HSE06 hybrid DFT run on Ge1 Pb2 Se4 (P21/m, No. 11) finished: computed lowest direct band-gap energy E_dir = 1.475 eV; vs lab value: Ge1 Pb2 Se4 (I-43d): band gap 1.42 eV (optical)